Simulation summary

Compound & Space group & lab value & Method & Result \\
\hline
stolzite (PbWO4) & - & band gap 3.9 eV (scheelite) & HSE06 hybrid DFT & computed smallest direct gap 4.708 eV \\
AlN & P6_3/mmc & AlN (P63mc): volume 10.43 Å³/atom (diffraction) & N12 & volume 8 Å³/atom \\